Simulation summary

According to r²SCAN, a (001)-oriented surface of D022 niobium trialuminide has an E$_{surf}$ of 2.26 J/m². According to r²SCAN, trigonal Li$_{6}$Sr$_{2}$Mg [P$\bar{3}$m1, no. 164] has a theoretical energy band gap of 0.00 eV. At the HSE level, Al2VO5 [Cmcm] shows a theoretical energy band gap of 2.24 eV. According to r²SCAN, a (111)-oriented surface of L12 Fe$_{3}$Ga has a workfunction of 4.74 eV. At the r2SCAN+U level, a (100)-oriented surface of cubic Ni$_{2}$SiO$_{4}$ (nickel orthosilicate) [Fd$\bar{3}$m, no. 227] shows an E$_{surf}$ of 1.62 J/m². At the r2SCAN+rVV10 level, calcium metaborate-I shows a modulus of rigidity (G) of 43 GPa and a Young's modulus of elasticity of 111 GPa. Experimentally, Ag3Sn2Si3P6 (I-43m) has a volume of 19.60 Å³/atom (diffraction). According to r²SCAN, cubic Ag$_{3}$Sn$_{2}$Si$_{3}$P$_{6}$ [I$\bar{4}$3m, no. 217] has a volume of 20.1 Å^3/atom. According to Boltzmann equation in r2SCAN, monoclinic BaZnB$_{2}$O$_{5}$ [C2, no. 5] has a r2SCAN BTE coherent share of κ$_{lat}$ at 300 K of 7.16 %, a κ$_{L}$,max/κ$_{L}$,min (r2SCAN, 300 K) of 2.28, a minimum over directions of the r2SCAN lattice thermal conductivity (LTC) at 300 K of 1.94 W m-1 K-1, a mode-averaged phonon linewidth normalized by frequency at 300 K with the r2SCAN meta-GGA of 3.8 % and an isotropic average of the lattice thermal conductivity tensor at 300 K (Boltzmann transport, r2SCAN meta-GGA) of 3.02 W m-1 K-1. According to r²SCAN, Sr2BeSi2O7 [P-421m] has a maximum over directions of the r2SCAN lattice thermal conductivity (LTC) at 300 K of 5.00 W m-1 K-1. At the r²SCAN level, a (0001)-oriented surface of hexagonal ScVB$_{4}$ [P6/mmm, no. 191] shows a workfunction of 3.45 eV. At the HSE level, orthorhombic PrRuO$_{3}$ [Pnma, no. 62] (remark: 4f levels left out) shows a theoretical lowest direct bandgap of 1.74 eV. At the HSE level, Cu2ZnSiTeS3 [Cm] shows a theoretical lowest direct bandgap of 1.93 eV, a crystal density of 4.56 g/cm³ and an energy relative to the most stable decomposition products of 46 meV per atom. At the r²SCAN level, rhombohedral NaScS$_{2}$ [R$\bar{3}$m, no. 166] shows a ΔE$_{f}$ of -2.02 eV per atom. At the r²SCAN level, monoclinic Li$_{3}$Ba$_{2}$TaN$_{4}$ [C2/c, no. 15] shows a net magnetization of 0.00 μ_B/atom. At the r²SCAN level, ScCu2 [Imma] shows a volume of 15.3 Å^3/atom. According to r²SCAN, orthorhombic Sr$_{3}$Pd$_{2}$As$_{3}$ [Cmcm, no. 63] has a modulus of rigidity (G) of 33 GPa and a Young's modulus of elasticity of 84 GPa. According to r2SCAN+rVV10, a (100)-oriented surface of tetragonal PbAl$_{2}$Te$_{4}$ [P4/nbm, no. 125] has an E$_{surf}$ of 0.25 J/m². According to r2SCAN, intrinsic part, bands filled at 300 K, orthorhombic TaZnAl [Cmcm, no. 63] has a SHC for spin along the spin-current direction (r2SCAN) of 33 ħ/e S/cm and a spin Hall conductivity σ$_{SH}$ from the r2SCAN meta-GGA of -739 ħ/e S/cm. According to r2SCAN's bands fitted to HSE06's (with spin-orbit coupling), chalcopyrite silver gallium sulfide [I$\bar{4}$2d, no. 122] has an E$_{g}$ of the adopted band structure in HSE06 with spin-orbit interaction of 2.23 eV. According to r²SCAN, a (111)-oriented surface of CrB-type HfAl [Cmcm, no. 63] has a workfunction of 4.27 eV. At the r²SCAN level, monoclinic Li$_{2}$ZnSnS$_{4}$ [Pc, no. 7] shows a volume of 21.4 Å^3/atom. According to strained cells' stresses (r2SCAN), tetragonal ScInS$_{3}$ [I4$_{1}$/amd, no. 141] (temperature: 600, bands: hse06, carriers: electrons, doping: 19) has a longitudinal modulus M passed to AMSET of 90 GPa. Measurements on YAlO3 (Pnma) find a thermal conductivity of 11 W/(m K) (orthorhombic, single crystal, 300 K, undoped). According to HSE, YAP (yttrium orthoaluminate) (temperature: 300) has a phonon thermal conductivity along c at 300 K from Boltzmann transport calculations with the HSE06 hybrid functional of 11.40 W m-1 K-1. According to strained cells' levels (r2SCAN, without spin-orbit coupling), CaZn2P2 [P-3m1] has an electron deformation potential of 4.3 eV.